Calculated properties

According to mBEEF, BaCaZnBiAs (Cmc21, #36) (remark: doubtful: it includes the strain energy of another functional's geometry) has a formation energy from the elements of -0.94 eV per atom.

At the DFT (PBEsol) level, MgHfGa2 (P4/mmm, #123) shows a formation energy from the elements of -0.37 eV per atom.

At the HSE06 hybrid DFT level, Sc4OSe3 (Cmmm, #65) shows a formation energy from the elements of -1.90 eV per atom.

At the r²SCAN+D3(BJ) level, As2OS2 (Cmc21) shows a formation energy from the elements of -0.43 eV per atom.

According to DFT-LDA, ordered Cd0.5Zn0.5SiSb2 (I-4, #82) has a formation energy from the elements of 0.07 eV per atom.

At the HSE06 hybrid DFT level, SrGaAlS4 (P4/nbm, #125) shows a formation energy from the elements of -1.47 eV per atom.

According to DFT (PBEsol), MgHg2Zn2Se5 (I-4m2) has a formation energy from the elements of -0.57 eV per atom.

According to DFT (PBEsol), BaCo2C2 (I4/mmm, #139) has a formation energy from the elements of -0.10 eV per atom.

At the BEEF-vdW level, ZrAl2Ga (P4/mmm, #123) (remark: doubtful: it includes the strain energy of another functional's geometry) shows a formation energy from the elements of -0.44 eV per atom.

Experiment gives MnCo2Al (alloy, Pm-3m) a formation enthalpy of -110.4 kJ/mol (298 K, high-temperature direct synthesis calorimetry). At the MACE-MPA-0 (machine-learned potential) level, L21 MnCo2Al shows a formation energy from the elements of -0.38 eV per atom.

According to rVV10, MgBe3C8 (Immm, #71) has a formation energy from the elements of 0.59 eV per atom.

According to MACE-MPA-0 (machine-learned potential), SrAu2Zn2 (I4/mmm, #139) has a formation energy from the elements of -0.52 eV per atom.

According to TM, ordered K0.5Li0.5NbO3 (R3, #146) has a formation energy from the elements of -2.59 eV per atom.

According to r²SCAN+rVV10, ScZrRu2 (P4/mmm, #123) has a formation energy from the elements of -0.72 eV per atom.

According to DFT (PBEsol), NbNi2Si2 (P4/mbm, #127) has a formation energy from the elements of -0.56 eV per atom.

According to r2SCAN meta-GGA, Sr6Ag3Al2Sn (C2, #5) has a formation energy from the elements of -0.31 eV per atom.